First-principles data

PBEsol predicts that tetragonal B2PSb (P-4m2, No. 115) (under 6 GPa pressure) has an electron band mass of 0.30 m_0.
PBEsol predicts that alpha-CaF2 has a calculated energy gap of 7.2 eV. Experiment gives CaF2 (Fm-3m) a band gap of 12.11 eV (fluorite, 298 K).
PBEsol gives 3C-SiC (F-43m, No. 216) (under uniaxial strain of +1% in the [110] direction) a cell volume per atom of 10 A^3/atom. Experiment gives unstrained SiC (F-43m) a volume of 10.35 Å³/atom (diffraction).
PET-OMAD-S (machine-learned potential) predicts that BaAlGeH (P3m1) has an elastic stiffness constant C44 of 39.45 GPa, a Hill-averaged Poisson ratio of 0.198, a polycrystalline longitudinal elastic wave velocity v_l of 4.449 km s⁻¹, a speed of sound (shear waves, polycrystal) of 2.729 km s⁻¹ and a θ_D^el of 326.4 K.
PBEsol predicts that zinc blende AlAs (biaxially strained by -1.6% in the (110) plane) has a cell volume per atom of 22 A^3/atom. As measured, unstrained AlAs (F-43m) has a volume of 22.67 Å³/atom (diffraction).
PBEsol predicts that tetragonal RuNiGe2 (P4/mmm, No. 123) has an elastic stiffness constant C13 of 156.6 GPa, an elastic stiffness constant C33 of 263.3 GPa, an elastic stiffness constant C44 of 39.40 GPa, a Hill-averaged Poisson ratio of 0.388, a polycrystalline longitudinal elastic wave velocity v_l of 5.125 km s⁻¹ and a speed of sound (shear waves, polycrystal) of 2.189 km s⁻¹.
PBEsol predicts that dolomite CaMgC2O6 (under 4 GPa pressure) has a change in cell volume of -3.903 %.
PBEsol gives B2 RuAl (Pm-3m, No. 221) a N(E) within ~0.2 eV of E_F of 0.772 states/eV per atom, an average band velocity magnitude at E_F of 5.696 10⁵ m/s, a Drude plasma energy ħω_p averaged over directions of 7.871 eV and an orientationally averaged ρλ figure of merit of 5.542 10⁻¹⁶ Ω m².
Stillinger-Weber (force field) gives wurtzite CdS a cell volume per atom of 25 A^3/atom. Measurements on CdS (P63mc) find a volume of 25.12 Å³/atom (diffraction).
PBEsol gives cubic Li (Fm-3m, No. 225) a lattice parameter a of 4.308 Å, a density ρ of 0.577 g/cc, a nearest-neighbor distance averaged over all atoms of 3.046 Å and a mean bond length at the Li site for 12-fold coordination of 3.046 Å. Measurements on it find a = 4.41 Å (fcc (A1), 79 K, formed by deformation at 80 K) and a density of 0.5445 g/cm³ (ccp, 78 K).
PBEsol+SOC gives hexagonal NbC (P-6m2, No. 187) a N(E) within ~0.2 eV of E_F of 0.807 states/eV per atom and an average band velocity magnitude at E_F of 3.691 10⁵ m/s.
PET-OMAD-S (machine-learned potential) predicts that hexagonal LiGaAl (P63/mmc, No. 194) (remark: without LO-TO splitting) has a highest phonon wavenumber at q = 0 (without LO–TO splitting) of 364 cm-1.